How well do first-principles methods describe Rb4PbBr6 (R-3c)?

Volume
- experiment: 38.41 Å³/atom (diffraction)
- calculated, r2SCAN+rVV10: 37.38 Å³/atom

Lattice constant a
- experiment: 13.329 Å (diffraction)
- calculated, DFT-r2SCAN: 13.39 Å
- calculated, DFT-HSE06: 13.53 Å

Lattice constant c
- experiment: 16.478 Å (diffraction)
- calculated, DFT-r2SCAN: 16.56 Å
- calculated, DFT-HSE06: 16.68 Å